Calculated properties

formula	symmetry	theory	remark	formation energy [eV/atom]	measured
La4PtAu2Pb	Cm	r2SCAN+rVV10+SOC	doubtful: it includes the strain energy of another functional's geometry	-0.91	-
ZnGa2Po4	I-42m	PET-MAD-S 1.6 (machine-learned potential)	-	-0.26	-
YTiO3	R3c	r²SCAN	-	-3.49	-
V4AgTe8	F-43m	GGA-PBEsol	-	-0.27	-
BiLaO3	R3c	WC	doubtful: it includes the strain energy of another functional's geometry	-2.30	-
cabriite (Pd2CuSn)	-	HSE06	-	-0.49	-
MgHg2Te3	Cmc21	HSE06	-	-0.52	-
SnSiGe4C2	Pm	GGA-PBEsol	-	0.45	-
CsAgRuBr3Cl3	P1	GGA-PBEsol	-	-0.81	-
Ca2Pd3Si	R-3m	HSE06	-	-0.91	-
ZnAl2Se2S2	P-42m	MS1	-	-0.98	-
Pd2AsTe	P21/c	r²SCAN	-	-0.34	-
SrYAgSSe2	Cmcm	r²SCAN	-	-1.81	-
Ta6WMo5	Immm	rev-vdW-DF2	doubtful: it includes the strain energy of another functional's geometry	-0.18	-
CaPbGeO4	Fdd2	GGA-PBEsol	-	-2.02	-
FeGa3	P42/mnm	LDA	doubtful: it includes the strain energy of another functional's geometry	-0.32	formation enthalpy -99.2 kJ/mol (powder, 298 K, direct synthesis calorimetry)
CaEuFe4Si4	Cmmm	PET-OMat-S (machine-learned potential)	-	-0.48	-
Ca2Ag4SnGe3	Amm2	PET-OMat-S (machine-learned potential)	-	-0.30	-
Co3Pt4Cu	P4/mmm	MACE-MPA-0 (machine-learned potential)	-	-0.11	-
Sc2Ni3Si	P63/mmc	TM	doubtful: it includes the strain energy of another functional's geometry	-0.75	-
SrPdAuSi2	I-4m2	GAM	doubtful: it includes the strain energy of another functional's geometry	-0.37	-
Ag4CdGe2S7	Cc	optB86b-vdW	doubtful: it includes the strain energy of another functional's geometry	-0.35	-
Sr2ZnO3	C2/c	GGA-PBEsol	-	-2.37	-
Cu3Sn	I4/mmm	r²SCAN	-	0.07	Cu3Sn (phase not stated): formation enthalpy -8 kcal/mol (298 K)
Y4GeBiTe2	P2/m	r²SCAN	-	-1.42	-
Fe2CoNi3	P-3m1	MACE-MPA-0 (machine-learned potential)	-	0.02	-
LaTi2Zn9	R-3m	BEEF-vdW	doubtful: it includes the strain energy of another functional's geometry	-0.20	-
Sr8SnPbO12	R-3	GGA-PBEsol	-	-2.49	-
Ti8TaWCo6	I4/mmm	HSE06	-	-0.04	-
ZnCdHg2Te4	P-42m	MACE-MPA-0 (machine-learned potential)	-	-0.33	-
Zr2SiGeO8	I-4m2	GGA-PBEsol	-	-2.96	-
Ti2Mo6Al	C2/m	MACE-MPA-0 (machine-learned potential)	-	-0.15	-